{"formula": "C3Ga2N6", "sg": "R-3c, no. 167", "xc": "DFT-PBEsol", "E_f [eV/atom]": -0.04}
{"formula": "Se6TiZr2", "case": "two-dimensional structure", "xc": "DFT (LDA)", "calculated energy gap between occupied and unoccupied states [eV]": 0.089}
{"formula": "LaSbTe", "sg": "P4/nmm, no. 129", "case": "neutral Te vacancy, 24-atom cell, μi = μi(pure element)", "xc": "optB88-vdW", "E_form [eV]": 2.89}
{"formula": "HfOTe (11-20)", "sg": "P3m1, no. 156", "case": "3.5 Å slab", "xc": "optB88-vdW", "calculated band gap Eg [eV]": 2.12}
{"formula": "AlAs4Ga2In", "sg": "P-4m2, no. 115", "case": "neutral As vacancy (next to 2 Ga and 2 In), 64 atoms per supercell", "xc": "DFT-PBEsol", "remark": "doubtful: the moment doesn't fit the electron count, so bands are partly filled on this k-mesh", "net magnetic moment of the simulation cell (spin only) [μB]": 0.643, "max. atomic spin moment ms [μB]": 0.044}
{"formula": "Al2InN3 (110)", "sg": "Cmc2_1, no. 36", "case": "4.9 Å slab", "xc": "PW91", "calculated band gap Eg [eV]": 0.99}
{"formula": "TiW2 (100)", "sg": "C2/m, no. 12", "case": "7.8 Å slab", "xc": "r²SCAN+SOC", "N(E) within ~0.2 eV of EF [states/eV per atom]": 1.045}
{"formula": "In2S6Zn3", "sg": "P3m1, no. 156", "case": "neutral In vacancy (6-fold site), 33 atoms per supercell", "xc": "DFT (LDA)", "remark": "doubtful: the moment doesn't fit the electron count, so bands are partly filled on this k-mesh", "net magnetic moment of the simulation cell (spin only) [μB]": 1.249, "max. atomic spin moment ms [μB]": 0.275}
{"formula": "InGaAl2N4", "sg": "Cm", "case": "Mg substituting for Al (site 1 of 2), 25% Mg", "xc": "DFT-HSE06", "calculated largest energy gap near the Fermi level [eV]": 2.085, "calculated energy gap between occupied and unoccupied states [eV]": 0.000, "net magnetic moment of the simulation cell (spin only) [μB]": 0.999, "max. atomic spin moment ms [μB]": 0.325}
{"formula": "CdCl4Mg", "sg": "C2/m, no. 12", "xc": "PBE+D3(BJ)", "mh* (harmonic average over directions) [m_e]": 1.459, "Hill shear modulus [GPa]": 12.12, "isotropic Young's modulus in the Voigt–Reuss–Hill (VRH) scheme [GPa]": 30.98}
{"formula": "CdMg6O8Zn", "sg": "P4/mmm, no. 123", "case": "P atom occupying an O lattice site (next to 6 Mg), sublattice concentration 1/16", "xc": "DFT-PBEsol", "unit cell dimension a [Å]": 4.225, "unit cell dimension c [Å]": 9.901, "average distance from the impurity site to the 6 nearest atoms [Å]": 2.560, "ΔV_atom/V_atom [%]": 10.10}
{"formula": "N2NbTa", "sg": "Pm, no. 6", "xc": "revTPSS", "N(E) within ~0.4 eV of EF [states/eV per atom]": 0.128}
{"formula": "BiSbSeTe2", "sg": "P2_1/m, no. 11", "case": "two-dimensional structure, N = 2 layers", "xc": "r²SCAN+rVV10", "valence band maximum below the vacuum level [eV]": 5.16}
{"formula": "CuO2Sn", "sg": "P4mm, no. 99", "case": "two-dimensional structure, N = 3 layers", "xc": "rev-vdW-DF2", "mean nearest-neighbour distance [Å]": 2.021, "height difference Δz between the highest and lowest atoms [Å]": 10.50, "mean layer spacing [Å]": 4.472}
{"formula": "InGaPAs", "sg": "R3m", "case": "Cd substituting for Ga, 1 in 7", "xc": "DFT (LDA)", "calculated energy gap between occupied and unoccupied states [eV]": 0.000}
{"formula": "BaGe2MgO8Sr2", "sg": "P-3m1, no. 164", "case": "F atom occupying an O lattice site (2-fold site), sublattice concentration 1/16", "xc": "DFT (LDA)", "remark": "doubtful", "net magnetic moment of the simulation cell (spin only) [μB]": 0.125, "max. atomic spin moment ms [μB]": 0.047}
{"formula": "boron nitride (BN)", "sg": "F-43m, no. 216", "xc": "PBE0@PBE", "calculated smallest direct gap [eV]": 11.33, "observed": "BN (hexagonal layered, P63/mmc): smallest direct gap = 6.36 eV (film, 300 K, photocurrent excitation spectroscopy)"}
{"formula": "IrPdGe", "sg": "P4/nmm", "case": "Bi substituting for Ge, 1 in 8", "xc": "optB88-vdW", "remark": "doubtful: it includes the strain energy of another functional's geometry", "substitution energy E_sub [eV]": 1.34}
{"formula": "Ga3InSe4", "sg": "P3m1, no. 156", "case": "Ge atom occupying a Ga lattice site (site 2 of 3), sublattice concentration 1/12", "xc": "PBE+D3(BJ)", "remark": "doubtful: the moment doesn't fit the electron count, so bands are partly filled on this k-mesh", "net magnetic moment of the simulation cell (spin only) [μB]": 0.555, "max. atomic spin moment ms [μB]": 0.068}
{"formula": "nickel(II) sulfide (NiS)", "sg": "P4_2/mmc, no. 131", "case": "neutral Ni antisite on the S site, S-rich limit, 32-atom supercell", "xc": "PET-MAD-S 1.6 (machine-learned potential)", "E_form [eV]": 4.68}
{"formula": "Co2FeNi", "sg": "Pmm2, no. 25", "xc": "DFT-PBE", "net magnetization [μ_B/atom]": 1.55}
{"formula": "S2SeSn2Te", "sg": "Cm, no. 8", "xc": "RPBE+D3+SOC", "remark": "doubtful: it includes the strain energy of another functional's geometry", "ΔE_mix vs. Cm Sn2S3Se and Cm Sn2Te3Se [meV per atom]": 26.50}
{"formula": "t-hafnium oxide (100)", "case": "3.6 Å slab", "xc": "HSE06@PBE", "calculated band gap Eg [eV]": 5.69, "observed": "bulk HfO2 (monoclinic, P21/c): band gap = 5.8 eV"}
{"formula": "wurtzite aluminum arsenide", "xc": "DFT (LDA)", "V/N [Å3/atom]": 22.4, "observed": "AlAs (F-43m): volume = 22.67 Å³/atom (diffraction)"}